DFT results

| compound | symmetry | system | method | remark | result | measured |
|---|---|---|---|---|---|---|
| HfZrN2 | P-3m1 | - | LAK | - | density of states within about 0.4 eV of the Fermi level 0.233 states/eV per atom | - |
| TiMoN | I-4m2 | (100) surface, 4.2 Å film | LDA | - | work function 4.1 eV | - |
| La2AuZn | P4/mmm | (110) surface, 5.4 Å film | PET-OMat-S (machine-learned potential) | - | surface energy 0.7 J/m² | - |
| Sc2InAlN4 | Pmmm | - | MACE-MPA-0 (machine-learned potential) | - | volume 11 Å³ per atom | - |
| SnGe7 | Amm2 | neutral Ge vacancy (site 3 of 5), periodic cell with 32 atoms | r2SCAN | - | mean outward shift of the defect site's first shell of neighbours -0.599 Å; largest shift of a host atom 2.185 Å | - |
| AlGaAs2 | Cm | neutral As vacancy (site 4 of 4), periodic cell with 36 atoms | LDA | - | mean outward shift of the defect site's first shell of neighbours -0.249 Å; largest shift of a host atom 0.464 Å | - |
| Ta4NbWC2N4 | Imm2 | - | revPBE | doubtful: it includes the strain energy of another functional's geometry | formation energy -0.7 eV per atom | - |
| BeHgZnTe3 | Cm | - | PBEsol | - | formation energy -0.3 eV per atom | - |
| Cs2TeBr3Cl3 | Fmm2 | - | PBEsol | - | formation energy -1.3 eV per atom | - |
| Zr3Ru3VSi2 | P-62m | - | vdW-DF-C09 | - | density of states within about 0.4 eV of the Fermi level 0.630 states/eV per atom | - |
| MgCd2Se3 | P3m1 | As-on-Se substitution (site 2 of 6), site fraction 1/18 | HSE06 | - | computed gap between filled and empty levels 0.000 eV | - |
| WO3 | P-42_1m | F-on-O substitution (next to 1 W), site fraction 1/24 | r2SCAN | - | lattice constant a 7.541 Å; lattice constant c 3.912 Å; mean distance from the doped site to its nearest neighbour 1.995 Å; change in volume per atom -0.307 % | - |
| NbMo3S8 | Pmm2 | neutral S vacancy (site 4 of 4), periodic cell with 24 atoms | GFN1-xTB (tight binding) | doubtful: it relaxed to a cell whose proportions differ from the given one's by over 8% | density of states within about 0.4 eV of the Fermi level 0.414 states/eV per atom | - |
| Ca2Be4As3P | Cm | - | PBE | - | density 3.564 g/cm³; mean distance to the nearest neighbour 2.410 Å; lattice constant a 15.07 Å; lattice constant b 3.847 Å; lattice constant c 6.662 Å; β of the conventional cell 116.2 ° | - |
| NbW2Mo2 | Cm | - | SevenNet-l3i5 (machine-learned potential) | - | volume 16 Å³ per atom | - |
| α-quartz SiO2 | - | B-on-Si substitution, site fraction 1/9 | PBE | - | substitution energy 4.2 eV | - |
| WMoO4 | P-6m2 | neutral W vacancy, periodic cell with 24 atoms | PBE+D3(BJ) | - | mean outward shift of the defect site's first shell of neighbours 0.069 Å; largest shift of a host atom 0.119 Å | - |
| rock-salt ZnO (1 1 0) | Fm-3m | 10.7 Å thick film | PBEsol | doubtful: it includes the strain energy of another functional's geometry | surface energy 1.6 J/m² | - |
| WGeSi | C2/m | - | PBEsol | - | lattice constant a 8.638 Å; lattice constant b 3.258 Å; lattice constant c 6.520 Å | - |
| HfNbAlC | P-6m2 | - | AM05 | - | density of states within about 0.4 eV of the Fermi level 0.319 states/eV per atom | - |
| Ti6InGa | P-6m2 | - | PET-MAD-S 1.6 (machine-learned potential) | - | volume 17 Å³ per atom | - |
| Pd5Ni (10-10) | P-3m1 | 9.6 Å thick film | WC | - | net magnetic moment 0.4 μB per atom | - |
| MgSiP2 (0 1 0) | Pna2_1 | 12.1 Å thick film | HSE06 | - | computed band gap 2.4 eV | bulk MgSiP2 (chalcopyrite, I-42d): band gap 2.34 eV (UV-vis-NIR transmittance) |
| RhAl3 | P4/mmm | - | PBE | - | density of states within about 0.2 eV of the Fermi level 0.394 states/eV per atom; mean Fermi velocity 7.209 10⁵ m/s | - |